DFT results

Experiment gives SiO2 (P6222) at ambient pressure a volume of 13.23 Å³/atom (diffraction). According to non-SCC DFTB (tight binding), hexagonal SiO$_{2}$ (P6$_{2}$22) (under an applied pressure of 2.5 GPa) has a volume per atom of 12.8 Å3/atom. As measured, Pt2Si (I4/mmm) at ambient pressure has a volume of 15.49 Å³/atom (diffraction). At the PET-OMat-S (machine-learned potential) level, hexagonal Pt$_{2}$Si (P6$_{3}$/mmc) (under an applied pressure of 4 GPa) shows a volume per atom of 14.9 Å3/atom. According to rVV10, trigonal WRe$_{3}$Se$_{2}$Te$_{6}$ (P3m1) has a volume per atom of 25.5 Å3/atom. Experiment gives unstrained HgSe (F-43m) a volume of 28.15 Å³/atom (diffraction). At the r2SCAN+D3(BJ) level, cinnabar-type HgSe (P3$_{1}$21) (under biaxial strain of +4.5% in the (10$\bar{1}$0) plane) shows a volume per atom of 27.7 Å3/atom.